Calculations on tetragonal NaLiTeO4 (I-4) ([110] axis strained uniaxially by +1.6%) with DFT-r2SCAN (remark: without LO-TO splitting) yield a maximum zone-center phonon frequency (no LO-TO splitting) of 795 cm⁻¹.
With DFT-HSE06, we obtain for rhombohedral Ga3Al2As2Sb3 (R3m) (remark: without LO-TO splitting) a maximum zone-center phonon frequency (no LO-TO splitting) of 359 cm⁻¹.
Calculations on cubic CaO (Pm-3m) with DFT-PBEsol (remark: without LO-TO splitting) yield a maximum zone-center phonon frequency (no LO-TO splitting) of 140 cm⁻¹. Measurements on CaO (Fm-3m) find a highest zone-centre phonon of 295 cm⁻¹ (infrared dielectric response).
Calculations on orthorhombic La2Al2O2Se3S (Pmc2_1) with DFT-HSE06 (remark: without LO-TO splitting) yield a maximum zone-center phonon frequency (no LO-TO splitting) of 814 cm⁻¹.
Calculations on tetragonal Cu2GaBS4 (I-4) with r²SCAN+D4 (remark: without LO-TO splitting) yield a maximum zone-center phonon frequency (no LO-TO splitting) of 607 cm⁻¹.
Calculations on hexagonal CoMoN2 (P6_3mc) with PET-OMat-S (machine-learned potential) (remark: without LO-TO splitting) yield a maximum zone-center phonon frequency (no LO-TO splitting) of 751 cm⁻¹.
With MACE-MPA-0+D3(BJ) (machine-learned potential), we obtain for orthorhombic InAsS3 (Cmc2_1) (remark: without LO-TO splitting) a maximum zone-center phonon frequency (no LO-TO splitting) of 331 cm⁻¹.
With DFT-r2SCAN, we obtain for hexagonal SrZnOTe (P6_3mc) (biaxially strained by +0.75% in the (10-10) plane) (remark: without LO-TO splitting) a maximum zone-center phonon frequency (no LO-TO splitting) of 581 cm⁻¹.
Calculations on NiAs-type BaO (P6_3/mmc) with rigid-ion Morse (force field) (remark: without LO-TO splitting) yield a maximum zone-center phonon frequency (no LO-TO splitting) of 464 cm⁻¹. In the lab, BaO (Fm-3m) shows a highest zone-centre phonon of 146 cm⁻¹ (infrared TO mode).
Calculations on GeO2 (Ibam) with DFT-PBEsol (remark: without LO-TO splitting) yield a maximum zone-center phonon frequency (no LO-TO splitting) of 1008 cm⁻¹. In the lab, GeO2 (rutile-type, P42/mnm) shows a highest zone-centre phonon of 873 cm⁻¹ (300 K, micro-Raman spectroscopy).
Calculations on trigonal CoPdNi4 (P3m1) with DFT-PBEsol (remark: without LO-TO splitting) yield a maximum zone-center phonon frequency (no LO-TO splitting) of 300 cm⁻¹.
With HISS, we obtain for cubic TaNiCu4 (F-43m) (remark: without LO-TO splitting) a maximum zone-center phonon frequency (no LO-TO splitting) of 407 cm⁻¹.